Calculated properties

Q: What does DFT-PBEsol give for face-centered cubic Ni?
A: The mean density of states in a window of roughly ±0.4 eV centred on E<sub>F</sub> is 1.487 states/eV per atom, the spin polarization P close to the Fermi level is -69.95 % and the maximum local spin moment is 0.683 Bohr magnetons.
Experiment gives Ni (Fm-3m) an ordered moment of 0.6 μB (for Ni, reduced to saturation at 0 K).

Q: What does DFT-PBEsol give for Ga substituting for Al in NaAlSi (P4/nmm) (1 in 8)?
A: The mean density of states in a window of roughly ±0.4 eV centred on E<sub>F</sub> is 0.164 states/eV per atom.

Q: What does RPBE give for niobium replacing molybdenum in Ti<sub>3</sub>MoSi<sub>4</sub> (Pmmm) (under -1.5% of biaxial strain in the (010) plane (on the ordered crystal's own axes), 1 in 4)?
A: The mean density of states in a window of roughly ±0.4 eV centred on E<sub>F</sub> is 0.595 states/eV per atom.

Q: What does DFT-r2SCAN give for copper replacing tin in romarchite (SnO) (1 in 16)?
A: The mean density of states in a window of roughly ±0.4 eV centred on E<sub>F</sub> is 0.082 states/eV per atom, the spin polarization P close to the Fermi level is -50.80 %, the net spin magnetic moment per cell is 0.969 Bohr magnetons and the maximum local spin moment is 0.618 Bohr magnetons.